Calculated properties

Experimentally, SrZnSb2 (Pnma) has a volume of 28.08 Å³/atom (diffraction). With r²SCAN+rVV10, we obtain for SrZnSb₂ (Pnma) a volume of 27.6 Å³/atom.
With r²SCAN+rVV10, we obtain for Na₅(CN₂)₂(N₃) (I4/mmm) a density of 2.19 g/cm³, an energy above competing phases of -3 meV/atom and a cohesive energy of 4.39 eV/atom.